Computed values

## tetragonal NbZr2HfO8 (space group P-4m2), (001)-plane biaxial strain: -0.75%
DFT-PBE results
mean atomic volume: 11.1 Å^3/atom

## rhombohedral Zn2AuCuGe2 (space group R3m), -1% uniaxial deformation along [0001]
PET-OMat-S (machine-learned potential) results
mean atomic volume: 17.8 Å^3/atom

## trigonal GST-147, -1% uniaxial deformation along [0001]
rev-vdW-DF2 results
mean atomic volume: 31.5 Å^3/atom

## HfZrO4 (space group Pmmn)
DFT-PBE results
mean atomic volume: 11.4 Å^3/atom

## trigonal Al2MgCSi (space group P3m1), under 3 GPa
PET-MAD-S 1.6 (machine-learned potential) results
mean atomic volume: 14.7 Å^3/atom

## IrRuNi2Si4 (space group Pm)
SevenNet-0 (machine-learned potential) results
mean atomic volume: 13.2 Å^3/atom

## trigonal cobalt disilicide (space group P-3m1), under 4 GPa
DFT-PBE results
mean atomic volume: 11.9 Å^3/atom
measured: CoSi2 (Fm-3m) at ambient pressure: volume 12.87 Å³/atom (diffraction)

## trigonal Al10WTi (space group P312)
rSCAN results
mean atomic volume: 15.5 Å^3/atom

## rhombohedral germanium selenide (space group R3m)
PET-OMat-S (machine-learned potential) results
mean atomic volume: 23.9 Å^3/atom
measured: GeSe (Pnma): volume 22.91 Å³/atom (diffraction)

## Rb4SrSe2F2 (space group P4/mmm)
PBE+D3(BJ) results
mean atomic volume: 41.2 Å^3/atom

## AlB2-type titanium diboride (space group P6/mmm)
rSCAN results
mean atomic volume: 8.5 Å^3/atom
measured: volume 8.59 Å³/atom (diffraction)

## monoclinic GaIn2Sb3 (space group Cc), (010)-plane biaxial strain: +0.5%
PET-OMat-S+D3(BJ) (machine-learned potential) results
mean atomic volume: 33.1 Å^3/atom

## rock-salt LiCl (space group Fm-3m), -0.8% uniaxial strain along [001]
PET-OMat-S (machine-learned potential) results
mean atomic volume: 17.0 Å^3/atom
measured: unstrained LiCl (Fm-3m): volume 17.00 Å³/atom (diffraction)

## cubic magnesium telluride (space group F-43m)
PET-OMAD-S (machine-learned potential) results
mean atomic volume: 33.3 Å^3/atom
measured: MgTe (P63mc): volume 33.00 Å³/atom (diffraction)

## orthorhombic ordered Mg0.5Zn0.5O (space group Pmc21)
PBEsol+D3(BJ) results
mean atomic volume: 11.7 Å^3/atom

## tetragonal PdLi2H4 (space group I4/mmm)
PET-OMAD-S (machine-learned potential) results
mean atomic volume: 9.0 Å^3/atom